When ordered LiCl0.5Br0.5 (R-3m) (+2.25% shear strain between [1-100] and [0001]) is calculated with GW (G0W0 from PBE), the theoretical E_gap is 7.3 eV.
We ran rSCAN on FeCoNi2 (R3m) and found that its theoretical E_gap is 0.0 eV.
We ran PBE on BaCaZr2O6 (Amm2) and found that its theoretical E_gap is 3.3 eV.
When Y2In3N5 (R-3m) is calculated with LDA, the theoretical E_gap is 1.2 eV.
We ran PBEsol on zinc-blende GaP (+3% shear strain between [110] and [001]) and found that its theoretical E_gap is 1.3 eV. Measurements on unstrained GaP (zinc blende, F-43m) find a band gap of 2.26 eV (indirect).
We ran SCAN on L11 CoPt and found that its theoretical E_gap is 0.0 eV. Experiment gives CoPt (P4/mmm) a band gap of 0 eV (metallic, no gap).
When CsTeSeO6 (Imma) is calculated with r2SCAN, the theoretical E_gap is 0.0 eV.
We ran LDA on ordered Sn0.125Si0.875 (Pm) (+1.5% biaxial strain in the (100) plane) and found that its theoretical E_gap is 0.0 eV.
We ran PBE on NiPS3 (C2/m) (remark: not the ground state) and found that its theoretical E_gap is 0.0 eV. When it is measured, the band gap is 1.8 eV (monoclinic layered, single crystal, spectroscopic ellipsometry).
We ran r2SCAN on rutile-type ZrO2 (P42/mnm) and found that its theoretical E_gap is 4.1 eV. When ZrO2 (phase not stated) is measured, the band gap is 5.8 eV.
When YGaN2 (P3m1) is calculated with HSE06, the theoretical E_gap is 2.2 eV.
We ran PBE on SnGeSi2O8 (P1) (-0.5% biaxial strain in the (001) plane) and found that its theoretical E_gap is 3.1 eV.
We ran HSEsol on ScGaP2O8 (P-4) (+2% biaxial strain in the (001) plane, other dimensions held) and found that its theoretical E_gap is 6.7 eV.
We ran HSE06 on ordered Sn0.5Si0.5O2 (Cmmm) (on the lattice of GeSiO4) and found that its theoretical E_gap is 6.4 eV.
We ran HSE06+D3(BJ) on ordered In0.25Ga0.75Se (P3m1) (-1% biaxial strain in the (0001) plane) and found that its theoretical E_gap is 1.6 eV.
When TaNbO5 (Pm) is calculated with GW (G0W0 from PBE), the theoretical E_gap is 3.2 eV.
When Ga2AlN3 (Cmc21) (-1.6% biaxial strain in the (001) plane) is calculated with HSE06@PBE, the theoretical E_gap is 4.1 eV. In the lab, Ga2AlN3 (alloy, P63mc) shows a band gap of 4.09 eV (film, photoluminescence peak).
We ran LDA on ZnO (P4/mmm) and found that its theoretical E_gap is 0.0 eV. Experiment gives ZnO (phase not stated) a band gap of 3.4 eV (bulk, experimental value).
When GaBS2 (P-6m2) (-1.2% biaxial strain in the (0001) plane) is calculated with HSE06@PBE, the theoretical E_gap is 2.0 eV.
We ran GFN1-xTB (tight binding) on SiC (R-3m) (-1.6% uniaxial strain along [11-20]) and found that its theoretical E_gap is 0.8 eV. In the lab, unstrained SiC (phase not stated) shows a band gap of 3.0 eV (indirect).
We ran PBE+D3(BJ) on W3MoSe8 (Imm2) and found that its theoretical E_gap is 0.8 eV.
We ran PBEsol on Ruddlesden-Popper Sr2SnO4 (I4/mmm) (+2% biaxial strain in the (100) plane, other dimensions held) and found that its theoretical E_gap is 2.6 eV. When unstrained Sr2SnO4 (Cmce) is measured, the optical gap is 4.6 eV (roughly, at an unstated temperature, by optical absorption).
When brannerite-type ZnV2O6 (C2/m) (at 2 GPa) is calculated with HSE06, the theoretical E_gap is 3.5 eV. When ZnV2O6 (C2/m) at ambient pressure is measured, the band gap is 2.09 eV (powder, diffuse reflectance).
When β-Si3N4 (P63/m) (+1.6% uniaxial strain along [0001]) is calculated with HSE06@PBE, the theoretical E_gap is 5.4 eV. In experiments on unstrained Si3N4 (amorphous), the band gap is 5.0 eV (stoichiometric).
When tetragonal BaTiO3 (P4mm) (+2.4% biaxial strain in the (110) plane) is calculated with HSE06, the theoretical E_gap is 3.2 eV. When unstrained BaTiO3 (P4mm) is measured, the band gap is 3.25 eV.
When YSc4AlN6 (C2) is calculated with HSE06, the theoretical E_gap is 1.3 eV.
We ran PBEsol on Fe3PtNi4 (P4/mmm) (+1% uniaxial strain along [001]) and found that its theoretical E_gap is 0.0 eV.
When an atomically thin sheet of InSbTe3 is calculated with PBE, the theoretical E_gap is 0.4 eV.
We ran PBE0@PBE on Sn3GeO8 (Pmmm) and found that its theoretical E_gap is 3.3 eV.
When Zn2SnSiO6 (R3) is calculated with PBEsol, the theoretical E_gap is 2.3 eV.
When B3N2As (Cm) is calculated with rev-vdW-DF2 (remark: doubtful), the theoretical E_gap is 0.6 eV.
When CaGa2As2 (R-3m) (-2% uniaxial strain along [11-20]) is calculated with PBE, the theoretical E_gap is 0.0 eV.